| crystal | space group | system | functional | remark | result | experimental value |
|---|---|---|---|---|---|---|
| Ag₂PbBiI | P3m1, no. 156 | - | rev-vdW-DF2 | doubtful: the gap is so narrow that the bands may be inverted | CBM effective mass 0.27 mₑ | - |
| PtSeTe | P6̄m2, no. 187 | - | PBEsol | - | density of states within about 0.2 eV of the Fermi energy 0.535 states/eV per atom | - |
| Nb2Mo2S5Se3 | - | sheet, +3% biaxial strain in its plane | revPBE | - | vacuum work function 5.76 eV | - |
| MgZnSe2 | P3m1 | - | PBEsol+U | without LO-TO splitting | highest-frequency Γ mode without LO–TO splitting 291 1/cm | - |
| AuCu3-type LaTl₃ | - | - | LDA | doubtful: it includes the strain energy of another functional's geometry | ΔH_f -0.43 eV per atom | formation enthalpy = -43.27 kcal/mol (AuCu3 type, 298 K, DTA) |
| cubic SbK₃ | Fm3̄m, no. 225 | - | r²SCAN | - | average volume per atom 37.8 Å^3/atom | volume = 38.29 Å³/atom (diffraction) |
| ordered Ba₀.₅Sr₀.₅O | R3̄m, no. 166 | applied [0001]–[112̄0] shear of +1.5% | rigid-ion Morse (force field) | - | E(ε) − E(0) 0.674 meV/atom; shear component of the stress tensor 0.766 GPa | - |
| ZrGeO₄ | Cmmm, no. 65 | - | r²SCAN | - | B_0 230 GPa | ZrGeO4 (I41/a): bulk modulus = 238 GPa (high-pressure angle-dispersive powder X-ray diffraction) |
| Li2NiW2O8 | P-1 | -1.5% biaxial strain in the (010) plane | PBEsol | - | largest single-site spin moment (m_max) 1.510 μ_B; E(ε) − E(0) 3.898 meV/atom; ⟨σ_∥⟩ (tension positive) -3.617 GPa | Li2NiW2O8 (P-1): ordered moment = 1.8 μB (for Ni, at 1.5 K, by neutron diffraction, on a powder) |
| WMo₂N₃ | C2/m, no. 12 | ordered C2/m structure with 50% unlike-atom pairs | PET-OMAD-S (machine-learned potential) | - | average volume per atom 9.8 Å^3/atom | - |
| Li₂NbBiO₆ | R3, no. 146 | ordered R3 structure with 60% unlike-atom pairs | PET-OMAD-S (machine-learned potential) | - | average volume per atom 12.3 Å^3/atom | - |
| LaPO₄ | I4₁/amd, no. 141 | - | PBE | - | computed minimum direct band gap 4.710 eV | LaPO4 (P21/c): optical gap = 8.0 eV (host exciton creation energy near 10 K) |